trigonal CoLa$_{6}$Te$_{2}$ (space group #157), neutral V$_{\mathrm{La}}$ defect (14-fold site), 27-atom host supercell, chemical potentials taken from the elemental phases; PBEsol; defect formation energy: 1.91 eV
tetragonal PtZr$_{2}$Ge$_{2}$ (space group #127), neutral V$_{\mathrm{Zr}}$ defect, 30-atom host supercell, chemical potentials taken from the elemental phases; vdW-DF-cx (remark: doubtful: it includes the strain energy of another functional's geometry); defect formation energy: 2.09 eV
triclinic Ga$_{3}$In$_{4}$As$_{7}$ (space group #1), neutral V$_{\mathrm{In}}$ defect (site 4 of 4), 28-atom host supercell, chemical potentials taken from the elemental phases; rMS-RPBEl (remark: doubtful: it includes the strain energy of another functional's geometry); defect formation energy: 2.95 eV
orthorhombic vanadium trifluoride oxide (VOF$_{3}$) (space group #36), two-dimensional (2D) nanosheet, 2-layer stack; HSE06+D3; calculated bandgap: 5.35 eV
monoclinic aluminum orthoniobate, Re$_{\mathrm{Nb}}$ defect, 1/6 substitution; revTPSS (remark: doubtful); calculated largest energy gap near the Fermi level: 2.318 eV
wolframite-type nickel(II) molybdate, Se$_{\mathrm{Ni}}$ defect, 1/4 substitution; HSE06 (remark: not the ground state; doubtful); calculated largest energy gap near the Fermi level: 1.419 eV; vs experimental value: undoped NiMoO4 (P2/c): band gap 1.7 eV (polycrystal, 295 K, optical reflectance edge)
rhombohedral Ga$_{4}$CoRu$_{2}$Sc (space group #166), Ir$_{\mathrm{Co}}$ defect, 1/4 substitution; r2SCAN; a-axis lattice constant: 4.258 Å; unit-cell parameter c: 21.72 Å; mean dopant-site bond length (CN = 8): 2.596 Å; change in cell volume per atom: 0.865 %
tetragonal Al$_{3}$Ti$_{2}$ (space group #139), (100)-oriented surface, film thickness 7.0 Å; r2SCAN; average nearest-neighbor distance: 2.708 Å; distance between the top and bottom atomic planes of the slab: 5.423 Å; separation of the closest pair of atoms: 2.624 Å